Crystal & Symmetry & System & Method & Remark & V/N [Å^3/atom] & measured \\
\hline
intermetallic Mn$_2$NiAl$_3$ & P4/mmm, #123 & - & MACE-MPA-0 (machine-learned potential) & - & 12.9 & - \\
La2TaNb3Ru6 & I4mm & - & r2SCAN & - & 18.1 & - \\
magnesium silicide Mg$_2$Si & Fm-3m, #225 & - & LAK & - & 21.0 & volume 21.22 Å³/atom (diffraction) \\
AlIn$_2$P$_2$As & P-3m1, #164 & - & SG4 & - & 19.4 & - \\
AlMg$_2$In$_3$Y$_3$La$_3$ & Imm2, #44 & - & MACE-MPA-0 (machine-learned potential) & - & 28.4 & - \\
cubic AgNi$_{4}$Nd & F$\bar{4}$3m & - & OFR2 & - & 14.0 & - \\
intermetallic VMnGa & I4mm, #107 & - & PBEsol & - & 12.3 & - \\
thortveitite-type Sc$_2$Ge$_2$O$_7$ & - & biaxial ε$_∥$ = +0.75%, (100) plane & rigid-ion Morse (force field) & - & 12.7 & - \\
Al$_2$NiIr$_2$FeTi$_2$ & P-4m2, #115 & - & r2SCAN-L & - & 13.4 & - \\
3R-TaSe$_2$ & - & under 2 GPa & r2SCAN+D3(BJ) & - & 21.2 & TaSe2 (P63/mmc) at ambient pressure: volume 21.67 Å³/atom (diffraction) \\
Sb$_2$Te$_2$S & C2/m, #12 & - & LDA & - & 28.1 & - \\
Ga$_3$InPSb$_2$As & Pmm2, #25 & - & MS1 & - & 26.7 & - \\
Cr3Si-type NiV$_3$ & - & - & PBEsol & - & 12.2 & - \\
nickel silicide Ni$_2$Si & Fm-3m, #225 & - & PBEsol & - & 12.1 & Ni2Si (P63/mmc): volume 10.51 Å³/atom (diffraction) \\
Sb$_4$S$_2$TeSe$_3$ & Pm, #6 & - & rVV10 & - & 28.2 & - \\
BaPtSe & P63/mmc & - & PET-OMAD-S (machine-learned potential) & - & 24.9 & - \\
manganese niobium oxide MnNb$_2$O$_6$ & C2/m, #12 & - & PBEsol & - & 12.4 & MnNb2O6 (Pbcn): volume 11.73 Å³/atom (diffraction) \\
Cd$_2$SeTe & P3m1, #156 & - & HSE06 & - & 32.1 & - \\
lithium thorium tin selenide Li$_2$ThSnSe$_4$ & P2/m, #10 & biaxial ε$_∥$ = -3%, (001) plane & rVV10 & - & 24.5 & - \\
VHf$_3$CN$_3$ & I4mm, #107 & - & PET-OMat-S (machine-learned potential) & not the ground state & 11.4 & - \\
Sr2Ir2InSi & P4mm & - & OFR2 & - & 23.8 & - \\
intermetallic TiMo$_2$V & F-43m, #216 & - & MACE-MPA-0 (machine-learned potential) & - & 15.3 & - \\
COS & R3m, #160 & under 1.5 GPa & HSE06+D3 & - & 19.1 & - \\
hafnium sulfide HfS$_2$ & R-3m, #166 & - & rev-vdW-DF2 & - & 22.7 & - \\